Computed values

1. Mn₃SiO₄F₂ (Pnma): r²SCAN+U and HSE06 electronic permittivity 2.90, ionic permittivity 5.89, refractive index 1.70, birefringence 0.020, reflectance below the gap 0.067, electronic polarisability 11.2 Å³ per formula unit
2. In₂Sn₃F₈ (C2/c): r²SCAN and r²SCAN+rVV10 electronic permittivity 3.32, refractive index 1.82, birefringence 0.165, reflectance below the gap 0.085, electronic polarisability 29.6 Å³ per formula unit, highest polar longitudinal frequency 479 cm-1
3. KFe2S3 (Cmcm): r²SCAN and HSE06 electronic permittivity 5.38, ionic permittivity 4.52, refractive index 2.32, birefringence 0.633, reflectance below the gap 0.158, electronic polarisability 19.6 Å³ per formula unit
4. cubic Y2O3 (Ia-3): r2SCAN electronic permittivity 3.75, ionic permittivity 9.02, refractive index 1.94, birefringence 0.000, reflectance below the gap 0.102, electronic polarisability 8.52 Å³ per formula unit; vs measured: electronic permittivity 3.7 (square of refractive index), refractive index 1.92 (average index)
5. ammonium metaarsenite (NH₄AsO₂) (P2₁/c): HSE06 electronic permittivity 3.04, refractive index 1.74, birefringence 0.153, reflectance below the gap 0.073, electronic polarisability 7.13 Å³ per formula unit
6. BiMnS₂Cl (Pnma): r²SCAN and PBEsol+U electronic permittivity 8.05, ionic permittivity 18.3, refractive index 2.84, birefringence 0.396, reflectance below the gap 0.229, electronic polarisability 18.9 Å³ per formula unit
7. Cs3ZnBr5 (I4/mcm): HSE06 electronic permittivity 2.84, refractive index 1.68, birefringence 0.004, reflectance below the gap 0.065, electronic polarisability 30.7 Å³ per formula unit; vs measured: refractive index 1.686 (at 589 nm, greatest principal value)
8. KNaGdTaO₅ (P4/nmm): r²SCAN and HSE06 electronic permittivity 3.16, ionic permittivity 9.89, refractive index 1.78, birefringence 0.047, reflectance below the gap 0.078, electronic polarisability 13.2 Å³ per formula unit
9. half-Heusler TiPdSn (F4̄3m): HSE06 electronic permittivity 20.1, refractive index 4.49, birefringence 0.000, reflectance below the gap 0.404, electronic polarisability 12.1 Å³ per formula unit
10. zirconium dioxide (ZrO₂) (Pca2₁): HSE06 electronic permittivity 4.70, refractive index 2.17, birefringence 0.060, reflectance below the gap 0.136, electronic polarisability 4.51 Å³ per formula unit; vs measured: ZrO2 (phase not stated): refractive index 2.19 (average index), size of the birefringence 0.07; ZrO2 (tetragonal, P42/nmc): electronic permittivity 4.9 (orientation average)
11. CuMnO₃ (P1̄): HSE06 electronic permittivity 6.66, refractive index 2.58, birefringence 0.184, reflectance below the gap 0.195, electronic polarisability 7.56 Å³ per formula unit
12. LiHC₂O₂ (P1̄): r2SCAN electronic permittivity 2.65, ionic permittivity 1.75, refractive index 1.63, birefringence 0.292, reflectance below the gap 0.057, electronic polarisability 4.96 Å³ per formula unit
13. copper(I) tetrachloroaluminate (CuAlCl₄) (Pna2₁): HSE06 electronic permittivity 2.89, refractive index 1.70, birefringence 0.031, reflectance below the gap 0.067, electronic polarisability 13.0 Å³ per formula unit
14. Ba₂RuF₈ (C2/m): HSE06 electronic permittivity 2.28, refractive index 1.51, birefringence 0.055, reflectance below the gap 0.041, electronic polarisability 14.1 Å³ per formula unit
15. NiAu₂InO₆ (C2/c): HSE06 electronic permittivity 6.74, refractive index 2.60, birefringence 0.647, reflectance below the gap 0.197, electronic polarisability 18.6 Å³ per formula unit
16. ferrous titanate (FeTiO₃) (P1): r²SCAN+U and HSE06 electronic permittivity 5.27, ionic permittivity 15.2, refractive index 2.30, birefringence 0.171, reflectance below the gap 0.155, electronic polarisability 7.45 Å³ per formula unit; vs measured: FeTiO3 (ilmenite, R-3): refractive index 2.7 (at 589 nm, in the basal plane)
17. BaBi2Nb2O9 (I4/mmm): HSE06 electronic permittivity 5.55, refractive index 2.36, birefringence 0.101, reflectance below the gap 0.163, electronic polarisability 27.6 Å³ per formula unit
18. CuScTe₂ (C2/m): r²SCAN and r²SCAN+rVV10 electronic permittivity 13.8, ionic permittivity 7.21, refractive index 3.72, birefringence 0.090, reflectance below the gap 0.332, electronic polarisability 19.4 Å³ per formula unit
19. ZnGeF6 (R-3): HSE06 electronic permittivity 2.16, refractive index 1.47, birefringence 0.009, reflectance below the gap 0.036, electronic polarisability 6.26 Å³ per formula unit
20. PdAsO₄ (Cm): PBEsol+U electronic permittivity 13.5, ionic permittivity 31.5, refractive index 3.67, birefringence 1.272, reflectance below the gap 0.327, electronic polarisability 12.7 Å³ per formula unit
21. barium calcium fluoroborate (BaCa(BO₃)F) (Cm): HSE06 electronic permittivity 2.71, refractive index 1.65, birefringence 0.047, reflectance below the gap 0.060, electronic polarisability 8.88 Å³ per formula unit
22. MgSb₄Se₇ (C2/m): r²SCAN and r²SCAN+rVV10 (remark: has imaginary modes) electronic permittivity 16.4, refractive index 4.05, birefringence 1.365, reflectance below the gap 0.365, electronic polarisability 64.4 Å³ per formula unit, highest polar longitudinal frequency 298 cm-1
23. pyrochlore scandium pyrogermanate: r2SCAN (remark: has imaginary modes) electronic permittivity 4.40, refractive index 2.10, birefringence 0.000, reflectance below the gap 0.126, electronic polarisability 14.1 Å³ per formula unit, highest polar longitudinal frequency 776 cm-1; vs measured: Sc2Ge2O7 (C2/m): refractive index 1.847
24. ScInS₂ (R3m): r2SCAN electronic permittivity 10.0, ionic permittivity 64.5, refractive index 3.17, birefringence 0.119, reflectance below the gap 0.270, electronic polarisability 16.3 Å³ per formula unit
25. Sb₂Si₃O₉ (P6₃/m): HSE06 electronic permittivity 3.15, refractive index 1.78, birefringence 0.068, reflectance below the gap 0.078, electronic polarisability 18.7 Å³ per formula unit
26. In₂(BF₄)F (Cm): r²SCAN and r²SCAN+rVV10 electronic permittivity 7.10, ionic permittivity 9.40, refractive index 2.66, birefringence 2.435, reflectance below the gap 0.206, electronic polarisability 20.8 Å³ per formula unit
27. C₄H₂N₅O₆Rb (Pc): r²SCAN and r²SCAN+rVV10 electronic permittivity 2.73, ionic permittivity 1.62, refractive index 1.65, birefringence 0.182, reflectance below the gap 0.060, electronic polarisability 18.4 Å³ per formula unit
28. AgCO3 (C2/c): HSE06 electronic permittivity 5.74, refractive index 2.40, birefringence 1.002, reflectance below the gap 0.169, electronic polarisability 8.53 Å³ per formula unit
29. Ag2BeSnSe4 (I-4): HSE06 electronic permittivity 7.33, refractive index 2.71, birefringence 0.010, reflectance below the gap 0.212, electronic polarisability 31.2 Å³ per formula unit
30. Ag₂TiTeO₆ (R3): r2SCAN electronic permittivity 5.12, ionic permittivity 9.02, refractive index 2.26, birefringence 0.131, reflectance below the gap 0.150, electronic polarisability 18.2 Å³ per formula unit
31. Ho₂Cu(SO₄)₂(TeO₃)₂ (P1̄): HSE06 electronic permittivity 3.32, refractive index 1.82, birefringence 0.116, reflectance below the gap 0.085, electronic polarisability 28.8 Å³ per formula unit
32. SrYCuTe₃ (Cmcm): r²SCAN and r²SCAN+rVV10 electronic permittivity 8.23, ionic permittivity 8.04, refractive index 2.87, birefringence 0.174, reflectance below the gap 0.233, electronic polarisability 29.7 Å³ per formula unit